With HSEsol, we obtain for trigonal SrMgCo₂Si₂ in P-3m1 (remark: doubtful) a compression modulus of 57 GPa.

With HISS+SOC, we obtain for rhombohedral CdHg₂Zn₂Te₅ in R3m a calculated minimum vertical band gap of 0.929 eV.

Calculations on monoclinic Ti₂Ag₃ in C2/m with DFT (r2SCAN) (remark: without LO-TO splitting) yield an ω_max(Γ) of 225 cm^-1.

In the lab, unstrained Mo0.5W0.5S2 (alloy, 2H, P63/mmc) shows a smallest direct gap of 1.94 eV (80 K, reflectance spectroscopy). With HSE06+D3(BJ), we obtain for WMoS4 in P-6m2 (-3% uniaxial strain along [11-20], other dimensions held) a calculated minimum vertical band gap of 2.137 eV.

Calculations on TiReSi in P-62m with DFT-PBEsol yield a DOS within ~0.2 eV of EF of 0.261 states/eV per atom.

With DFT (r2SCAN), we obtain for orthorhombic Ba₄BiAsO₈ in Cmmm (+1.5% uniaxial strain along [100], other dimensions held) (remark: without LO-TO splitting) an ω_max(Γ) of 647 cm^-1.

With r2SCAN+rVV10, we obtain for Sr3SnO4 in Amm2 a reciprocal of the direction-averaged inverse hole effective mass of 0.744 m0.

Calculations on CaAuSi in P-6m2 (on the lattice of SrAuSi) with HSEsol yield a DOS within ~0.2 eV of EF of 0.372 states/eV per atom and an average band velocity magnitude at EF of 8.132 10⁵ m/s.